Q: What does AM05 give for Mg2ZnAl [P63/mmc]?
A: The E_form is 0.06 eV/atom.

Q: What does DFT-r2SCAN give for LuIrAl [P-62m]?
A: The elastic stiffness constant C33 is 181.1 GPa, the elastic stiffness constant C44 is 56.06 GPa, the Poisson's ratio (Voigt–Reuss–Hill average) is 0.363, the aggregate compressional wave velocity VP is 4.035 km s⁻¹, the transverse sound velocity vt of the polycrystalline aggregate is 1.872 km s⁻¹ and the Debye temperature (elastic) is 238.4 K.

Q: What does DFT-r2SCAN give for Zn2CdHg4STe6 [Cm] (remark: doubtful: the gap is so narrow that the bands may be inverted)?
A: The effective mass of electrons is 0.03 m_e.

Q: What does DFT-PBEsol give for Ga3AlN4 [P3m1] (+1.6% uniaxial strain along [0001])?
A: The harmonic average of the effective mass of holes over crystal directions is 0.585 m_e, the energy relative to the unstrained structure is 3.006 meV/atom and the longitudinal stress in uniaxial tension (+) or compression (−) is 5.553 GPa.

Task: estimate the PET-OMAD-S (machine-learned potential) result for Ag2Bi2ZrO4Se2 [I4/mmm] (+1.5% biaxial strain in the (001) plane).
Answer: energy relative to the unstrained structure 5.595 meV/atom and direction-averaged in-plane stress σip (positive for tension) 3.648 GPa

Q: What does DFT-PBEsol give for ScWN3 [C2/m] (using the YWN3 cell parameters)?
A: The harmonic average of the effective mass of holes over crystal directions is 1.107 m_e.

Q: What does WC give for rock-salt InN [Fm-3m] (-0.8% biaxial strain in the (001) plane)?
A: The electronic density of states near the Fermi level (within about 0.2 eV) is 0.033 states/eV per atom, the energy relative to the unstrained structure is 1.566 meV/atom and the direction-averaged in-plane stress σip (positive for tension) is -2.621 GPa.

Q: What does rSCAN give for Ti3Au5 [P4/mmm] (remark: doubtful: it includes the strain energy of another functional's geometry)?
A: The E_form is -0.44 eV/atom.

Q: What does PET-MAD-S 1.6 (machine-learned potential) give for Al2O3 (aluminum(III) oxide) [Pnma] (remark: doubtful: a label or description may not fit the structure that was computed)?
A: The average volume per atom is 10.6 Å³ per atom.
Experiment gives Al2O3 (R-3c) a volume of 8.47 Å³/atom (diffraction).

Q: What does DFT-r2SCAN give for Ca5Mn5O13 [P4/m] (remark: not the ground state)?
A: The mass per unit volume is 4.353 g/cc, the mean nearest-neighbour (NN) spacing is 2.010 angstrom, the lattice parameter a is 8.304 angstrom, the c is 3.779 angstrom and the Ca-site bond distance averaged over the first neighbor shell is 2.723 angstrom.

Task: estimate the r2SCAN+D3(BJ) result for β-krypton(II) fluoride (8 GPa).
Answer: lowest zone-center optical phonon frequency (negative if imaginary) -49.33 cm⁻¹

Task: estimate the DFT-r2SCAN result for Si3Nb4N7 [R-3m] (at 6 GPa).
Answer: calculated band-gap energy 0.00 eV